Within DFT (PBE), intermetallic Mg10PdNi3 [P63/mmc, hexagonal] is found to have a volume of 18.1 Å³/atom. intermetallic RuNiAl2 [P4/mmm, tetragonal] (-1.5% strain applied along the [100] axis) was studied in PET-OMat-S (machine-learned potential), where its volume equals 12.8 Å³/atom. Within DFT (PBE), ordered Hg0.5Zn0.5Se [P3m1, trigonal] is found to have a volume of 27.6 Å³/atom. ZrHfMgSrO6 [Pmm2, orthorhombic] was studied in SevenNet-0+D3(BJ) (machine-learned potential), where its volume equals 14.4 Å³/atom. Within r2SCAN+rVV10, the magnesium mercury zinc oxide MgHg3Zn2O6 [P3m1, trigonal] is found to have a volume of 14.1 Å³/atom. Within PET-MAD-S 1.6 (machine-learned potential), TaPtGe [P4/nmm] is found to have a volume of 16.8 Å³/atom. Within rigid-ion Morse (force field), ordered Sn0.25Si0.75O2 [R3m, rhombohedral] is found to have a volume of 19.6 Å³/atom. Within DFT-LDA, rocksalt PbTe [Fm-3m, cubic] is found to have a volume of 32.1 Å³/atom. Measurements on it find a volume of 33.36 Å³/atom (120 K, diffraction). Hf3Nb2Mo3N8 [Pm] (+3% uniaxial strain along [100]) was studied in PET-OMat-S (machine-learned potential), where its volume equals 11.3 Å³/atom. NaLaTi2O6 [Fm-3m] (at 6 GPa) was studied in DFT (PBEsol), where its volume equals 11.2 Å³/atom. Within DFT (PBEsol), NaYBi6 [P4/mmm] is found to have a volume of 29.0 Å³/atom. Within DFT (PBE), ordered PbS0.5Se0.25Te0.25 [R3m, rhombohedral] ((0001) in-plane biaxial strain of -2%) is found to have a volume of 29.2 Å³/atom.